Simulation summary

MgRuTeO6 (space group P4_2nm, #102) by HSE06 => computed band gap 2.44 eV
BaBi2CuS4 (space group Cmcm, #63) by HSE06 => computed band gap 0.00 eV
C18H16O3 (space group P-1, #2) by HSE06 => computed band gap 4.20 eV
RbKSnO3 (space group C2/c, #15) by HSE06 => computed band gap 3.84 eV
Sr2Ni3PdAs4 (space group P-4m2, #115) by HSE06 => computed band gap 0.00 eV
KNbOBr2Cl2 (space group C2) by HSE06 => computed band gap 3.00 eV
LaGaI4 (space group C2/m, #12) by HSE06 => computed band gap 2.13 eV
Sr7Ge3 (space group P6_3mc, #186) by r²SCAN => computed band gap 0.35 eV
Ba8Bi4O17 (space group P1, #1) by HSE06 => computed band gap 1.68 eV
CuNb13O33 (space group C2/m, #12) by HSE06 => computed band gap 1.98 eV
Sr2SnO4 (space group P4_2/ncm, #138) by HSE06 => computed band gap 4.57 eV; vs lab value: Sr2SnO4 (Cmce): optical gap = 4.6 eV (roughly, at an unstated temperature, by optical absorption)
Cs2SrCdSb2 (space group Pmc2_1, #26) by HSE06 => computed band gap 0.93 eV
TbHI2 (space group R3m, #160) by HSE06 (remark: 4f levels left out) => computed band gap 3.65 eV
LaPt3P (space group P4mm, #99) by HSE06 => computed band gap 0.00 eV; vs lab value: LaPt3P (antiperovskite-based tetragonal, P4/nmm): band gap = 0 eV (a metal, no gap)
BaPtZnSn2 (space group P4/nmm, #129) by r²SCAN => computed band gap 0.00 eV
Y2RuGe (space group P2_1/m, #11) by HSE06 => computed band gap 0.00 eV